Computed values

## copper tantalum selenide (space group P-43m, No. 215)
HSE06 results
calculated lowest direct bandgap: 2.978 eV

## CaCl2H2K2 (space group P4/mmm, No. 123)
HSE06@PBE results
calculated lowest direct bandgap: 4.822 eV

## Br2ClCsPb (space group P4/mmm, No. 123), -0.8% biaxial strain in the (100) plane
r2SCAN results
calculated lowest direct bandgap: 1.990 eV
experimental value: unstrained Br2ClCsPb (alloy, Pnma): band gap = 2.59 eV

## Ca2MgMoO6 (space group I4/m, No. 87)
HSE06@PBE results
calculated lowest direct bandgap: 4.177 eV

## AlInSb2 (space group P-4m2, No. 115), -0.75% biaxial strain in the (001) plane
PBE results
calculated lowest direct bandgap: 0.287 eV

## HfO5W (space group Cc, No. 9), on the lattice of TiWO5
vdW-DF results
calculated lowest direct bandgap: 2.035 eV

## Ba2LaO6Ta (space group R-3, No. 148)
PBE0@PBE results
calculated lowest direct bandgap: 6.379 eV

## Ge2S5SbSc, 2D slab
HSE06 results
calculated lowest direct bandgap: 1.169 eV

## Ge5Si7 (space group P3m1, No. 156)
r2SCAN results
calculated lowest direct bandgap: 1.011 eV

## cubic lead hafnate (space group Pm-3m, No. 221)
SCAN results
calculated lowest direct bandgap: 2.805 eV
experimental value: PbHfO3 (perovskite, Pbam): band gap = 3.4 eV (optical measurement)

## Mo3Te8W (space group P-6m2, No. 187)
r²SCAN+rVV10 results
calculated lowest direct bandgap: 1.038 eV

## Hf3Si3N8 (space group C2)
PBEsol results
calculated lowest direct bandgap: 1.785 eV